At the HSE06@PBE level, an atomically thin sheet of monoclinic ordered Hf0.5Zr0.5Se2 (P21/m) (2-layer) (remark: doubtful: the step to a band edge, which was taken from another method's bands, may not hold here) shows a calculated min. direct gap of 1.169 eV.
Measurements on bulk AgInTe2 (I-42d) find a smallest direct gap of 1.12 eV (300 K, absorption). At the HSE06@PBE level, the (110) surface of AgInTe2 (I-42d) (9.3 Å film) shows a calculated min. direct gap of 1.645 eV.
At the HSE06 level, the (11-20) surface plane of rosiaite-type PbSb2O6 (10.8 Å slab) shows a calculated min. direct gap of 3.535 eV.
In the lab, CaMoO4 (I41/a) shows a band gap of 3.87 eV (powder, optical band gap). According to PBE, tetragonal CaMoO4 (I41/a) has a calculated min. direct gap of 3.301 eV.
At the GLLB-SC level, an atomically thin sheet of monoclinic SnSSe (Cm) (2-layer) shows a calculated min. direct gap of 1.623 eV.
When bulk GaCuO2 (Pna21) is measured, the band gap is 1.47 eV (powder, diffuse reflectance absorption edge). At the HSE06+D3(BJ) level, the (10-10) surface plane of 2H-GaCuO2 (13.1 Å slab) shows a calculated min. direct gap of 2.466 eV.
Measurements on bulk HfO2 (monoclinic, P21/c) find a smallest direct gap of 5.61 eV (powder, 300 K, diffuse reflectance). At the HSE06@PBE level, the (101) surface plane of t-HfO2 (11.7 Å slab) shows a calculated min. direct gap of 6.245 eV.
Measurements on bulk C (diamond, Fd-3m) find a smallest direct gap of 7.3 eV (298 K). According to LDA, the (0001) surface plane of lonsdaleite (C) (d_slab = 12.5 Å, hydrogen termination) has a calculated min. direct gap of 2.442 eV.
Measurements on bulk LiF (Fm-3m) find a band gap of 14.2 eV (single crystal, direct). At the rSCAN level, the (001) surface of LiF (Fm-3m) (4.0 Å film) shows a calculated min. direct gap of 7.771 eV.
In experiments on bulk GaSb (ZnS type, F-43m), the band gap is 0.7 eV (298 K). According to PBE, the (001) surface plane of cubic GaSb (Pa-3) (7.5 Å slab) has a calculated min. direct gap of 0.673 eV.
At the r2SCAN+D3(BJ) level, hexagonal ordered InSe0.5S0.5 (P63mc) shows a calculated min. direct gap of 0.964 eV.
Experimentally, Al0.5In0.5P (alloy, F-43m) has a smallest direct gap of 2.69 eV (film, 5 K). According to HSE06@PBE, the (010) surface of InAlP2 (Pmc21) (13.8 Å film) (remark: doubtful: the step to a band edge, which was taken from another method's bands, may not hold here) has a calculated min. direct gap of 2.469 eV.